{"formula": "Hg1 Pb3 Se2 Te2", "sg": "Cmmm", "case": "(010) plane strained biaxially by +2.4%", "xc": "WC", "calculated bandgap [eV]": 0.0}
{"formula": "ordered Hg0.25Zn0.75S0.5Se0.5", "sg": "R3m", "case": "(0001) plane strained biaxially by +1%", "xc": "MACE-MPA-0 (machine-learned potential)", "mean atomic volume [Å^3/atom]": 24}
{"formula": "SrCd5", "sg": "F-43m", "xc": "HSE06 hybrid DFT", "mean atomic volume [Å^3/atom]": 26}
{"formula": "C2H8IN", "sg": "C2/m", "case": "pressure: 4.5 GPa", "xc": "rVV10", "remark": "without LO-TO splitting", "highest-frequency Γ mode without LO–TO splitting [cm^-1]": 3095}
{"formula": "Co4 Ga1 Hf3", "sg": "P4/mmm", "xc": "mBEEF", "density of electronic states g(E) within roughly 0.2 eV on either side of the Fermi level [states/eV per atom]": 0.378, "spin polarization near the Fermi level [%]": 53.55, "largest local magnetic moment (spin contribution) [Bohr magnetons]": 1.154}
{"formula": "Cu1 Mo3", "sg": "Pm-3n", "xc": "EAM (force field)", "longitudinal acoustic velocity (polycrystalline average) [km s⁻¹]": 5.881, "transverse sound velocity v_t of the polycrystalline aggregate [km s⁻¹]": 3.190, "θ_D^el [K]": 425.1}
{"formula": "Au2 Sn2 Sr1", "sg": "P4/nmm", "xc": "DFT (PBEsol)", "mean atomic volume [Å^3/atom]": 25}
{"formula": "Co2 Fe5 Pt1", "sg": "I-4m2", "xc": "DFT (PBEsol)", "remark": "doubtful: the cells may differ in a second way, such as a distortion that only some of them made, so their differences needn't come from the stated change", "magnetic moment per atom [μB/atom]": 2.1}
{"formula": "WSeTe", "sg": "C2/m", "case": "C2/m order with 55% unlike pairs", "xc": "PET-OMAD-S+D3(BJ) (machine-learned potential)", "relative energy vs. the C2/m ordering with 65% heteroatomic pairs [meV atom⁻¹]": 1.783}
{"formula": "CaLiBi", "sg": "P63/mmc", "xc": "SevenNet-0 (machine-learned potential)", "G_VRH [GPa]": 10.43, "Hill-averaged Young's modulus [GPa]": 27.26, "c11 [GPa]": 48.90, "c12 [GPa]": 22.88, "c13 [GPa]": 18.98, "c33 [GPa]": 20.61}
{"formula": "2H-tungsten(IV) telluride", "sg": "P6_3/mmc", "xc": "rev-vdW-DF2", "calculated bandgap [eV]": 0.8, "experimental value": "WTe2 (1T' monolayer, Pmn21): band gap 0.06 eV (monolayer, film, ARPES)"}
{"formula": "Mo2 Nb1 O6 Ti1", "sg": "R3", "xc": "DFT (PBEsol)", "magnetic moment per atom [μB/atom]": 0.1}